| compound | space group | system | functional | remark | result | measured |
|---|---|---|---|---|---|---|
| CaMg5La2 | I4/mmm | - | PET-OMAD-S (machine-learned potential) | - | formation energy -0.1 eV/atom | - |
| Co7Cu (100) surface | Imm2 | d_slab = 3.7 Å | GGA-PBEsol | - | surface energy 2.8 J/m2 | - |
| Sr6Pt2Au (11-20) surface | P-31m | d_slab = 11.1 Å | GGA-PBEsol | - | surface energy 0.6 J/m2 | - |
| Pd2AuZn | - | (110) film, about 9 Å thick | vdW-DF3-opt2 | - | calculated band gap 0.0 eV | - |
| MgTiO3 | P-1 | (100) surface, 15.1 Å film | MACE-MPA-0 (machine-learned potential) | - | surface energy 0.9 J/m2 | - |
| HfZr6In | P-6m2 | - | HSE12s | - | density of states within about 0.4 eV of the Fermi level 0.677 states/eV per atom | - |
| Pt5S5Se4Te | P3m1 | Pt_Se^{0} (site 3 of 4), supercell size: 45 atoms, reference: pure elements | r2SCAN+D3(BJ)-ATM | - | formation energy 1.0 eV | - |
| W2TiMoSi4 | Pmm2 | V_Ti^{0} (next to 6 Si, 2 Ti and 4 W), supercell size: 32 atoms, reference: pure elements | PET-OMAD-S (machine-learned potential) | - | formation energy 2.3 eV | - |
| Ru5Co | R32 | - | GGA-PBEsol | - | volume 13 Å³/atom | - |
| SrPtCuAs2 (100) surface | P4/nmm | d_slab = 4.3 Å | r²SCAN | - | mean distance to the nearest neighbour 2.536 Å; distance between the film's outermost nuclei 2.674 Å; shortest distance between two atoms 2.383 Å | - |
| Co2B | I4/mcm | - | OFR2 | - | density of states within about 0.4 eV of the Fermi level 0.897 states/eV per atom; spin polarisation near the Fermi level -51.94 %; largest spin moment on one atom 1.169 μB | ordered moment 0.8 μB (tetragonal CuAl2-type, for Co) |
| AgBrCl | - | sheet | GGA-PBEsol | - | density of states within about 0.4 eV of the Fermi level 0.748 states/eV per atom | - |
| HfZr3Ta2N6 | Cm | O_N (next to 2 Hf, 2 Ta and 2 Zr), 1 out of 18 | r2SCAN+rVV10 | - | density of states within about 0.4 eV of the Fermi level 0.338 states/eV per atom | - |
| LaOs2GaCuC | P4mm | - | r2SCAN+SOC | - | calculated band gap 0.0 eV | - |
| tetragonal SiS2 | I-42d | Ru substituting for Si, 1 in 8 | HSE | doubtful | calculated widest gap near the Fermi level 1.489 eV | - |
| Sn2GeSi | I-42d | Ge_Sn^{0}, cell size N_atoms = 32 | HISS+SOC | - | calculated widest gap near the Fermi level 0.736 eV; calculated gap between filled and empty levels 0.736 eV | - |